- SrZnF5 (space group C2/c, no. 15): PET-MAD-S 1.6 (machine-learned potential) volume 16 Å³/atom
- CoNi2Cd3 (space group P4/mmm): DFT-PBEsol volume 14 Å³/atom
- InAl2PAs2 (space group Imm2, no. 44): DFT-PBEsol volume 24 Å³/atom
- cubic perovskite caesium lead fluoride: MS-PBEl volume 24 Å³/atom; vs measured: volume 22.12 Å³/atom (diffraction)
- Hf2ZrSSe5 (space group Cm, no. 8), +1% biaxial strain in the (001) plane: HSE06+D3 volume 26 Å³/atom
- PtSe (space group R3m, no. 160), +3% biaxial strain in the (0001) plane: PET-OMAD-S (machine-learned potential) volume 19 Å³/atom
- scandium sesquiselenide (space group Pnma, no. 62), +4.5% biaxial strain in the (001) plane: vdW-DF3-opt1 volume 22 Å³/atom
- Ti2V2C3N (space group Cmmm, no. 65): PET-MAD-S 1.6 (machine-learned potential) volume 10 Å³/atom
- Mo4VRu (space group P4/mmm, no. 123): optPBE-vdW volume 15 Å³/atom
- RbCO3 (space group R-3c, no. 167), -3.6% biaxial strain in the (11-20) plane: PET-OMat-S (machine-learned potential) volume 20 Å³/atom; vs measured: unstrained RbCO3 (P21/c): volume 15.37 Å³/atom (diffraction)
- WC-type NbN (space group P-6m2), at 7.5 GPa: r2SCAN+rVV10 volume 11 Å³/atom; vs measured: NbN (P-6m2) at ambient pressure: volume 10.44 Å³/atom (diffraction)
- NbVO5 (space group Ama2, no. 40), +3.6% biaxial strain in the (001) plane: MACE-MPA-0 (machine-learned potential) volume 21 Å³/atom